When forsterite (Mg2SiO4) is calculated with AM05, the isotropic shear modulus is 76.0 GPa, the orientation-averaged Young's modulus is 188 GPa, the polycrystalline Poisson's ratio ν is 0.239, the elastic stiffness c11 is 187 GPa, the elastic stiffness c12 is 67.4 GPa and the elastic stiffness c13 is 62.8 GPa. As measured, it has a shear modulus of 81.6 GPa (300 K), a Young's modulus of 198 GPa (296 K, from the bulk modulus and Poisson's ratio measured by Chung) and a Poisson's ratio of 0.241 (295 K, Voigt-Reuss-Hill average of measured elastic constants).
We ran r2SCAN+D3 on hexagonal CrH (P63/mmc) and found that its isotropic shear modulus is 106 GPa, its orientation-averaged Young's modulus is 232 GPa, its polycrystalline Poisson's ratio ν is 0.0944, its elastic stiffness c11 is 227 GPa, its elastic stiffness c12 is 11.4 GPa and its elastic stiffness c13 is 42.0 GPa.
When alpha-Zr (P63/mmc) is calculated with PBE+D3, the isotropic shear modulus is 34.6 GPa, the orientation-averaged Young's modulus is 93.0 GPa, the polycrystalline Poisson's ratio ν is 0.344, the elastic stiffness c11 is 153 GPa, the elastic stiffness c12 is 66.1 GPa and the elastic stiffness c13 is 70.3 GPa. Experiment gives it a shear modulus of 35 GPa (hcp), a Young's modulus of 95 GPa (298 K, commercial purity), a Poisson's ratio of 0.35 (298 K, grade 702, commercial purity), a C11 of 143.4 GPa (single crystal, ultrasonic), a C12 of 72.8 GPa (hcp, single crystal, 298 K) and a C13 of 65.3 GPa (single crystal, ultrasonic).
When Pb3Bi2S6 (Cmcm) is calculated with r2SCAN+D3, the isotropic shear modulus is 21.3 GPa, the orientation-averaged Young's modulus is 56.5 GPa, the polycrystalline Poisson's ratio ν is 0.323, the elastic stiffness c11 is 96.6 GPa, the elastic stiffness c12 is 39.8 GPa and the elastic stiffness c13 is 30.2 GPa.
When CsCl-type LaAg (Pm-3m) is calculated with SCAN, the isotropic shear modulus is 20.9 GPa, the orientation-averaged Young's modulus is 56.0 GPa, the polycrystalline Poisson's ratio ν is 0.343, the elastic stiffness c11 is 83.3 GPa, the elastic stiffness c12 is 47.3 GPa and the elastic stiffness c13 is 47.3 GPa. As measured, it has a C11 of 60.3 GPa (270 K, elastic constant measurement) and a C12 of 43.2 GPa (270 K, elastic constant measurement).
We ran vdW-DF3-opt2 on portlandite (Ca(OH)2) and found that its isotropic shear modulus is 23.6 GPa, its orientation-averaged Young's modulus is 59.1 GPa, its polycrystalline Poisson's ratio ν is 0.254, its elastic stiffness c11 is 109 GPa, its elastic stiffness c12 is 34.6 GPa and its elastic stiffness c13 is 13.9 GPa. Experiment gives Ca(OH)2 (P-3m1) a shear modulus of 20.9 GPa (single crystal, Brillouin scattering), a Young's modulus of 52.2 GPa (single crystal, Brillouin scattering), a Poisson's ratio of 0.23 (single crystal, Brillouin scattering), a C11 of 102 GPa (single crystal, Brillouin scattering), a C12 of 32.1 GPa (single crystal, Brillouin scattering) and a C13 of 8.4 GPa (portlandite, single crystal, Brillouin spectroscopy).
When NaAl11O17 (P6_3/mmc) is calculated with rVV10, the isotropic shear modulus is 65.8 GPa, the orientation-averaged Young's modulus is 172 GPa, the polycrystalline Poisson's ratio ν is 0.309, the elastic stiffness c11 is 311 GPa, the elastic stiffness c12 is 125 GPa and the elastic stiffness c13 is 62.7 GPa. As measured, it has a Young's modulus of 210 GPa (beta alumina, ceramic, nominal composition), a Poisson's ratio of 0.25 (beta alumina, ceramic, nominal composition), a C11 of 351 GPa (beta alumina, single crystal, optical interferometry) and a C12 of 143 GPa (beta alumina, single crystal, inelastic neutron scattering).
When CsCl-type CsBr is calculated with r2SCANh, the isotropic shear modulus is 9.34 GPa, the orientation-averaged Young's modulus is 23.3 GPa, the polycrystalline Poisson's ratio ν is 0.250, the elastic stiffness c11 is 30.8 GPa, the elastic stiffness c12 is 7.9 GPa and the elastic stiffness c13 is 7.9 GPa. Measurements on CsBr (Pm-3m) find a shear modulus of 8.8 GPa, a Young's modulus of 22.7 GPa (polycrystal, 260 K, Hill average computed from single-crystal elastic constants), a Poisson's ratio of 0.26 (cubic, polycrystal, 293 K), a C11 of 30.63 GPa (CsCl type, single crystal, 298 K) and a C12 of 8.4 GPa (CsCl structure, single crystal, 298 K, adiabatic, ultrasonic).
We ran r2SCAN0 on rock-salt LaTe (Fm-3m) and found that its isotropic shear modulus is 22.6 GPa, its orientation-averaged Young's modulus is 60.4 GPa, its polycrystalline Poisson's ratio ν is 0.338, its elastic stiffness c11 is 153 GPa, its elastic stiffness c12 is 16.5 GPa and its elastic stiffness c13 is 16.5 GPa.
When half-Heusler HfCoSb is calculated with PBE0, the isotropic shear modulus is 96.0 GPa, the orientation-averaged Young's modulus is 240 GPa, the polycrystalline Poisson's ratio ν is 0.249, the elastic stiffness c11 is 313 GPa, the elastic stiffness c12 is 81.9 GPa and the elastic stiffness c13 is 81.9 GPa. As measured, it has a Young's modulus of 192 GPa (half-Heusler, polycrystal, spark plasma sintered, PEM).
When rocksalt CrN (Fm-3m) is calculated with vdW-DF-cx, the isotropic shear modulus is 156 GPa, the orientation-averaged Young's modulus is 391 GPa and the polycrystalline Poisson's ratio ν is 0.258. As measured, it has a Young's modulus of 400 GPa (B1-NaCl). As measured, CrN (Fm-3m) has a Poisson's ratio of 0.22 (film).
When BaB6 (Pm-3m) is calculated with PBE+D3, the isotropic shear modulus is 137 GPa, the orientation-averaged Young's modulus is 316 GPa, the polycrystalline Poisson's ratio ν is 0.152, the elastic stiffness c11 is 402 GPa, the elastic stiffness c12 is 26.4 GPa and the elastic stiffness c13 is 26.4 GPa. When it is measured, the Young's modulus is 385.4 GPa (293 K).
When Be3Al2Si6O18 (P6/mcc) is calculated with r2SCANh, the isotropic shear modulus is 80.8 GPa, the orientation-averaged Young's modulus is 212 GPa, the polycrystalline Poisson's ratio ν is 0.314, the elastic stiffness c11 is 320 GPa, the elastic stiffness c12 is 136 GPa and the elastic stiffness c13 is 127 GPa. In experiments on it, the shear modulus is 78.8 GPa (beryl, single crystal, 298 K), the Poisson's ratio is 0.309 (beryl, single crystal, 298 K, sample of density 2.698 g/cm3, Hill average from single-crystal elastic constants, ultrasonic pulse), the C11 is 308.5 GPa (hexagonal, single crystal, 298 K), the C12 is 128.9 GPa (hexagonal, single crystal, 298 K) and the C13 is 114.5 GPa (beryl, single crystal, 298 K).
When blue gold (AuIn2) is calculated with BEEF-vdW, the isotropic shear modulus is 14.4 GPa, the orientation-averaged Young's modulus is 38.7 GPa, the polycrystalline Poisson's ratio ν is 0.344, the elastic stiffness c11 is 59.3 GPa, the elastic stiffness c12 is 32.5 GPa and the elastic stiffness c13 is 32.5 GPa.
When gamma-CuBr (F-43m) is calculated with r2SCAN+D4, the isotropic shear modulus is 11.0 GPa, the orientation-averaged Young's modulus is 30.7 GPa, the polycrystalline Poisson's ratio ν is 0.402, the elastic stiffness c11 is 60.0 GPa, the elastic stiffness c12 is 48.1 GPa and the elastic stiffness c13 is 48.1 GPa. In the lab, it shows a C11 of 43.5 GPa and a C12 of 34.9 GPa.
When layered LiCoO2 (R-3m) is calculated with PBEsol, the isotropic shear modulus is 90.3 GPa, the orientation-averaged Young's modulus is 228 GPa, the polycrystalline Poisson's ratio ν is 0.260, the elastic stiffness c11 is 367 GPa, the elastic stiffness c12 is 112 GPa and the elastic stiffness c13 is 73.4 GPa. When LiCoO2 (R-3m) is measured, the shear modulus is 80 GPa (pulse-echo ultrasound), the Young's modulus is 198 GPa (pulse-echo ultrasound) and the Poisson's ratio is 0.24 (pulse-echo ultrasound).
When AlSb is calculated with r2SCAN+D4, the isotropic shear modulus is 32.7 GPa, the orientation-averaged Young's modulus is 82.5 GPa, the polycrystalline Poisson's ratio ν is 0.259, the elastic stiffness c11 is 87.5 GPa, the elastic stiffness c12 is 41.9 GPa and the elastic stiffness c13 is 41.9 GPa. In experiments on it, the shear modulus is 31.9 GPa, the Young's modulus is 79.4 GPa (zincblende, isotropic polycrystal average), the Poisson's ratio is 0.268 (isotropic average of measured elastic constants), the C11 is 87.69 GPa (zinc blende, 300 K) and the C12 is 43.41 GPa (single crystal, 298 K).
When sinoite (Si2ON2) is calculated with revTPSS, the isotropic shear modulus is 94.1 GPa, the orientation-averaged Young's modulus is 226 GPa, the polycrystalline Poisson's ratio ν is 0.202, the elastic stiffness c11 is 303 GPa, the elastic stiffness c12 is 75.0 GPa and the elastic stiffness c13 is 46.0 GPa. As measured, Si2ON2 (Cmc21) has a shear modulus of 92 GPa (ceramic, hot-pressed), a Young's modulus of 216.5 GPa (polycrystal, 100% dense, ultrasonic pulse-echo overlap and resonance) and a Poisson's ratio of 0.2 (polycrystal, 100% dense, ultrasonic pulse-echo overlap and resonance).
When NaCl-type LiH is calculated with r2SCAN+rVV10, the isotropic shear modulus is 45.1 GPa, the orientation-averaged Young's modulus is 95.9 GPa, the polycrystalline Poisson's ratio ν is 0.0637, the elastic stiffness c11 is 85.5 GPa, the elastic stiffness c12 is 12.2 GPa and the elastic stiffness c13 is 12.2 GPa. In the lab, LiH (Fm-3m) shows a shear modulus of 35.9 GPa (polycrystal, 298 K, 6Li isotope, ultrasound), a Young's modulus of 78.1 GPa (polycrystal, 298 K, 6Li isotope, ultrasound), a Poisson's ratio of 0.08 (polycrystal, 298 K, 7Li isotope, ultrasound), a C11 of 66.8 GPa (single crystal, 298 K, 7Li isotope, adiabatic) and a C12 of 15 GPa (single crystal, ultrasonic).
We ran LAK on rocksalt TbN and found that its isotropic shear modulus is 123 GPa, its orientation-averaged Young's modulus is 295 GPa, its polycrystalline Poisson's ratio ν is 0.201, its elastic stiffness c11 is 322 GPa, its elastic stiffness c12 is 85.6 GPa and its elastic stiffness c13 is 85.6 GPa.
We ran PBEsol on β-HfB2O5 and found that its isotropic shear modulus is 142 GPa, its orientation-averaged Young's modulus is 353 GPa, its polycrystalline Poisson's ratio ν is 0.246, its elastic stiffness c11 is 402 GPa, its elastic stiffness c12 is 144 GPa and its elastic stiffness c13 is 108 GPa.
We ran RPBE on alpha-Al2O3 (R-3c) and found that its isotropic shear modulus is 139 GPa, its orientation-averaged Young's modulus is 343 GPa, its polycrystalline Poisson's ratio ν is 0.238, its elastic stiffness c11 is 429 GPa, its elastic stiffness c12 is 142 GPa and its elastic stiffness c13 is 97.7 GPa. As measured, it has a shear modulus of 145 GPa (α, sapphire, single crystal), a Young's modulus of 379 GPa (ceramic, 99.5% alumina), a Poisson's ratio of 0.21 (α (corundum), ceramic, 99.5% pure alumina), a C11 of 496 GPa (α, single crystal), a C12 of 162 GPa (corundum, 298 K) and a C13 of 112.2 GPa (trigonal, single crystal, 300 K).
We ran rev-vdW-DF2 on rock-salt SrTe (Fm-3m) and found that its isotropic shear modulus is 22.1 GPa, its orientation-averaged Young's modulus is 54.8 GPa, its polycrystalline Poisson's ratio ν is 0.239, its elastic stiffness c11 is 86.1 GPa, its elastic stiffness c12 is 9.4 GPa and its elastic stiffness c13 is 9.4 GPa.
We ran optB88-vdW on elpasolite Cs2AgBiCl6 and found that its isotropic shear modulus is 10.5 GPa, its orientation-averaged Young's modulus is 28.1 GPa, its polycrystalline Poisson's ratio ν is 0.341, its elastic stiffness c11 is 49.1 GPa, its elastic stiffness c12 is 19.7 GPa and its elastic stiffness c13 is 19.7 GPa. Experimentally, it has a C11 of 42.8 GPa (single crystal, 293 K, Brillouin light scattering) and a C12 of 21.2 GPa (single crystal, 293 K, Brillouin light scattering).
We ran r2SCANh on rocksalt CsH (Fm-3m) and found that its isotropic shear modulus is 6.72 GPa, its orientation-averaged Young's modulus is 16.4 GPa, its polycrystalline Poisson's ratio ν is 0.221, its elastic stiffness c11 is 24.7 GPa, its elastic stiffness c12 is 2.3 GPa and its elastic stiffness c13 is 2.3 GPa.
When hcp Tc (P6_3/mmc) is calculated with PBE0, the isotropic shear modulus is 139 GPa, the orientation-averaged Young's modulus is 367 GPa, the polycrystalline Poisson's ratio ν is 0.323, the elastic stiffness c11 is 577 GPa, the elastic stiffness c12 is 255 GPa and the elastic stiffness c13 is 197 GPa. As measured, Tc (P63/mmc) has a shear modulus of 122 GPa (hcp, polycrystal, 298 K), a Young's modulus of 328 GPa (hcp, polycrystal, 78 K) and a Poisson's ratio of 0.316 (hcp, polycrystal, 78 K).
We ran r2SCAN+D3 on karelianite (V2O3) and found that its isotropic shear modulus is 92.6 GPa, its orientation-averaged Young's modulus is 242 GPa, its polycrystalline Poisson's ratio ν is 0.307, its elastic stiffness c11 is 309 GPa, its elastic stiffness c12 is 124 GPa and its elastic stiffness c13 is 165 GPa. Experimentally, it has a shear modulus of 80.18 GPa (α-Al2O3 type (trigonal), single crystal, 273 K, Hill average, ultrasonic pulse), a Poisson's ratio of 0.294 (α-Al2O3 type (trigonal), single crystal, 298 K, Hill average, ultrasonic pulse), a C11 of 256 GPa (high-temperature metallic phase, 273 K), a C12 of 71 GPa (trigonal, single crystal, 293 K, ultrasonic) and a C13 of 150 GPa (high-temperature metallic phase, 273 K).
We ran revPBE on Li2O (Fm-3m) and found that its isotropic shear modulus is 62.7 GPa, its orientation-averaged Young's modulus is 146 GPa, its polycrystalline Poisson's ratio ν is 0.166, its elastic stiffness c11 is 191 GPa, its elastic stiffness c12 is 14.0 GPa and its elastic stiffness c13 is 14.0 GPa. As measured, it has a Young's modulus of 140 GPa (ceramic), a C11 of 216 GPa and a C12 of 21.5 GPa (300 K, inelastic neutron scattering).
When scheelite-type PbWO4 (I41/a) is calculated with BLYP, the isotropic shear modulus is 21.1 GPa, the orientation-averaged Young's modulus is 56.8 GPa, the polycrystalline Poisson's ratio ν is 0.343, the elastic stiffness c11 is 91.5 GPa, the elastic stiffness c12 is 52.4 GPa and the elastic stiffness c13 is 45.0 GPa.
We ran B3LYP on DyVO4 (I4_1/amd) and found that its isotropic shear modulus is 53.8 GPa, its orientation-averaged Young's modulus is 142 GPa, its polycrystalline Poisson's ratio ν is 0.323, its elastic stiffness c11 is 242 GPa, its elastic stiffness c12 is 43.9 GPa and its elastic stiffness c13 is 86.0 GPa. Experiment gives DyVO4 (I41/amd) a C11 of 242 GPa (tetragonal I4_1/amd, 298 K, Brillouin scattering) and a C12 of 50 GPa.
When hexagonal GaS is calculated with r²SCAN, the isotropic shear modulus is 17.2 GPa, the orientation-averaged Young's modulus is 42.2 GPa, the polycrystalline Poisson's ratio ν is 0.225, the elastic stiffness c11 is 117 GPa, the elastic stiffness c12 is 29.4 GPa and the elastic stiffness c13 is 4.9 GPa. As measured, GaS (P63/mmc) has a C11 of 157 GPa (β, single crystal, Brillouin scattering), a C12 of 33 GPa and a C13 of 15 GPa (295 K, ultrasound).
We ran LDA on rhombohedral Sb2Te3 (R-3m) and found that its isotropic shear modulus is 27.7 GPa, its orientation-averaged Young's modulus is 68.6 GPa, its polycrystalline Poisson's ratio ν is 0.239, its elastic stiffness c11 is 87.2 GPa, its elastic stiffness c12 is 21.5 GPa and its elastic stiffness c13 is 30.8 GPa. When it is measured, the shear modulus is 18 GPa (polycrystal, 300 K, resonant ultrasound) and the Young's modulus is 45 GPa (polycrystal, 300 K, resonant ultrasound).